DFT results

compound & symmetry & system & expt. & functional & remark & result \\
\hline
AlScO$_{3}$ & P2$_{1}$/m, no. 11 & - & - & rigid-ion Morse (force field) & - & lowest optical phonon at the zone centre (negative if imaginary) 129.9 cm⁻¹ \\
ZnSrO$_{2}$ & Cmcm, no. 63 & using the BaZnO$_{2}$ cell parameters & ZnSrO2 (Pnma): band gap = 3.95 eV (nanostructure, optical absorption edge) & HSE06 & - & computed smallest direct gap 3.151 eV \\
MgCd2S3 & I-4m2 & - & - & vdW-DF-C09 & - & volume 24.0 Å³/atom \\
IrCo$_{3}$Sc$_{2}$ & R$\bar{3}$m, no. 166 & - & - & SevenNet-l3i5 (machine-learned potential) & without LO-TO splitting & highest zone-center phonon frequency 287 cm-1 \\
AlSc$_{3}$O$_{6}$ & R$\bar{3}$, no. 148 & - & - & r2SCAN & - & hole mass (harmonic mean over directions) 2.017 m_e \\
KB$_{2}$TaO$_{6}$ & R$\bar{3}$, no. 148 & - & - & PBEsol & - & lowest optical phonon at the zone centre (negative if imaginary) 107.3 cm⁻¹; mean electronic relative permittivity 3.389; long-wavelength refractive index (mean over directions) 1.841; birefringence (extraordinary less ordinary index) -0.302 \\
GaGeSb & R$\bar{3}$m, no. 166 & - & - & LDA & - & volume 26.5 Å³/atom \\
Pd$_{3}$Rh$_{2}$ & I4/mmm, no. 139 & - & - & SOGGA & - & volume 14.0 Å³/atom \\
Al$_{3}$Pt$_{2}$Y & P6/mmm, no. 191 & - & - & r2SCAN & - & volume 17.4 Å³/atom \\
PtMgSi & F$\bar{4}$3m, no. 216 & - & - & r2SCAN & - & lowest optical phonon at the zone centre (negative if imaginary) 199.2 cm⁻¹ \\
IrTiCa & P4/nmm, no. 129 & - & - & SOGGA11 & - & density of states within about 0.2 eV of the Fermi level 1.224 states/eV per atom \\
Mg$_{2}$CaEuLa$_{2}$ & I4/mmm, no. 139 & - & - & MACE-MPA-0 (machine-learned potential) & - & elastic constant C44 25.97 GPa; Poisson's ratio (Hill average) 0.237; longitudinal speed of sound in a polycrystal 3.329 km/s; transverse speed of sound in a polycrystal 1.953 km/s; elastic Debye temperature 197.6 K \\
HfNb$_{8}$ & I4/mmm, no. 139 & - & - & SevenNet-0 (machine-learned potential) & - & elastic constant C11 188.8 GPa; elastic constant C12 141.3 GPa; elastic constant C13 144.0 GPa; elastic constant C33 196.8 GPa; elastic constant C44 -1.80 GPa \\
Al$_{4}$In$_{3}$P$_{3}$As$_{4}$ & R3m, no. 160 & - & - & PBEsol & - & mean electron effective mass 0.09 m_e \\
Cu3TaS3Se & R3m & - & - & r2SCAN+rVV10 & doubtful: it includes the strain energy of another functional's geometry & formation energy -0.71 eV/atom \\
SnCoCuAu & P3m1, no. 156 & 15 GPa & - & vdW-DF3-opt1 & - & volume 15.2 Å³/atom \\
Al3As2Sb & P3m1 & at 2 GPa & - & PBEsol & without LO-TO splitting & highest zone-center phonon frequency 385 cm-1 \\
YK$_{2}$O$_{6}$I & Fm$\bar{3}$m, no. 225 & under biaxial strain of +2% in the (001) plane & - & DD-PBE0 & - & computed smallest direct gap 5.383 eV \\
ordered Zr$_{2}$Si$_{0.5}$Sn$_{0.5}$ & I422, no. 97 & - & - & PET-OMat-S (machine-learned potential) & without LO-TO splitting & highest zone-center phonon frequency 311 cm-1 \\
Lu2SiS & R-3m & on the lattice of Sc2SiS & - & r2SCAN & without LO-TO splitting & highest zone-center phonon frequency 387 cm-1 \\
PdBaO$_{3}$ & C2/m, no. 12 & - & - & r2SCAN+D3(BJ)-ATM & doubtful & hole mass (harmonic mean over directions) 2.412 m_e \\
In$_{4}$NP$_{2}$Sb & P3m1, no. 156 & - & - & r2SCAN+SOC & - & volume 25.1 Å³/atom \\
WRh & Pmma & - & - & PBEsol+SOC & - & density of states within about 0.2 eV of the Fermi level 0.713 states/eV per atom; mean Fermi velocity 5.035 10⁵ m/s \\
ordered Hg$_{0.4}$Zn$_{0.6}$Se$_{0.8}$Te$_{0.2}$ & R3m, no. 160 & under biaxial strain of -1% in the (0001) plane & - & HSE06 & - & computed band gap 0.62 eV \\
Cu$_{3}$NaSe$_{2}$ & P$\bar{3}$m1, no. 164 & - & - & HLE17 & - & computed band gap 2.28 eV \\
Cd2GeSe4 & I-42m & +1.6% biaxial strain in the (001) plane & - & MACE-MPA-0 (machine-learned potential) & - & energy relative to the unstrained cell 1.021 meV/atom; mean in-plane stress, positive in tension 0.334 GPa \\
CsFr$_{3}$Br$_{4}$F$_{4}$ & Amm2, no. 38 & - & - & PBEsol & - & elastic Debye temperature 125.9 K \\
Mn2CoAl & F-43m & +1% uniaxial strain along [001] & unstrained Mn2CoAl (F-43m): saturation moment per atom = 0.4875 μB (polycrystal, 5 K, SQUID) & PBEsol & doubtful & net magnetic moment 0.50 μB/atom \\
VNb$_{2}$HfC$_{4}$ & I4/mmm, no. 139 & - & - & r2SCAN+D3(BJ)-ATM+SOC & - & density of states within about 0.2 eV of the Fermi level 0.377 states/eV per atom \\
Ge2PtSe3S3 & Cm & - & - & LDA & doubtful: it includes the strain energy of another functional's geometry & energy of mixing from Ge2PtS6 and Ge2PtSe6 in the C2/m structure 13.45 meV/atom \\
PtPdIr$_{2}$O$_{8}$ & Immm, no. 71 & - & - & PBEsol+SOC & - & density of states within about 0.4 eV of the Fermi level 0.584 states/eV per atom \\
cubic CaF$_{2}$ & - & - & exciton binding energy = 1 eV (single crystal, from exciton peak to conduction band bottom, spectra accuracy about 0.6 eV, X-ray emission/quantum yield spectra), refractive index = 1.434 (average index) & HSE06+BSE & - & binding energy of the lowest direct exciton 1.268 eV; energy of the lowest bright exciton 8.395 eV; refractive index at 589 nm with excitons 1.474 \\